Computed values

compound  space group  case  experiment  method  calculated smallest direct gap [eV]
AlB4N5  I-4m2  uniaxial strain ε = +1% along [110]  -  GW (G0W0 from r2SCAN)  5.280
Ag2ScGaSSe3  P1  -  -  PBE0  3.290
1T-HfSe2  -  biaxially strained by -3.6% in the (0001) plane  unstrained HfSe2 (1T, P-3m1): smallest direct gap = 2.02 eV (reflectivity)  r2SCAN0  2.817
RuO4  I-42m  at p = 1.5 GPa  -  HSE06+D3  3.846
alpha-N  Pa-3  at p = 3 GPa  N2 (Pa-3): optical gap = 8.5 eV (film, 6 K, VUV absorption)  r2SCAN+rVV10  7.146
CSbO3  R-3m  lattice parameters set to CBiO3 values  -  DFT-LDA  1.423
Cs2SrF4  I4/mmm  at p = 4 GPa  -  hybrid DFT (HSE06)  8.056
MgZn3S4  P-43m  lattice parameters set to Zn3CdS4 values  Zn0.75Mg0.25S (alloy, P63mc): band gap = 3.95 eV (film, 300 K, optical transmission)  hybrid DFT (HSE06)  3.445